Calculated properties

* CrV3O6 (space group P1): r2SCAN+U volume per atom 10.0 Å^3/atom
* Pd3SeS5 (space group P21): r2SCAN+rVV10 E_form -0.33 eV atom⁻¹
* RbCuMnF6 (space group C2/c): r2SCAN+rVV10 transport spin polarization for the optimal current direction 0.0 %, max. AM spin splitting 0.00 eV, average altermagnetic spin splitting 0.000 eV
* CsAgBTe2 (space group C222): r2SCAN+rVV10 volume per atom 32.3 Å^3/atom
* Ba2BeP2 (space group Ibam): PBE net spin moment 0.00 μB/atom
* Mg2AlSi2N5 (space group Cc): HSE06 computed minimum vertical gap between the valence and conduction bands 4.98 eV
* Mn2ZnP2 (space group P-4m2): r2SCAN volume per atom 18.0 Å^3/atom
* BaAuSn (space group P63/mmc): r2SCAN volume per atom 32.1 Å^3/atom
* Cs3AgCl4 (space group I-43m): HSE06 computed minimum vertical gap between the valence and conduction bands 5.06 eV
* RuPSe (space group P21/c): G0W0@r2SCAN minimum direct gap from r²SCAN-based G₀W₀ 1.24 eV, difference between the direct and fundamental band gaps (G0W0 from r2SCAN) 0.58 eV
* MgTaNb (space group Cmme): r2SCAN net spin moment 0.00 μB/atom
* YNi12 (space group I4/mmm), transition: Curie: PBE force theorem, mean field MFA Curie temperature from force-theorem Jij 253 K
* CsMnHP3O10 (space group C2): r2SCAN+U volume per atom 14.7 Å^3/atom; vs experimental value: volume = 14.49 Å³/atom (diffraction)
* Mo3B2 (space group P4/mbm): r2SCAN ρ_calc 9.05 g/cm³, E_compound − E_competing phases 21 meV per atom, energy of cohesion 6.25 eV atom⁻¹, total density of states (TDOS) at EF 0.47 per eV per atom; vs experimental value: density = 9.07 g/cm³ (tetragonal, theoretical density)
* Sc5OsSb3 (space group P63/mcm): r2SCAN volume per atom 21.8 Å^3/atom
* SnAs2O7 (space group C2): DD-RSH-CAM with spin-orbit coupling computed VBM–CBM gap 6.78 eV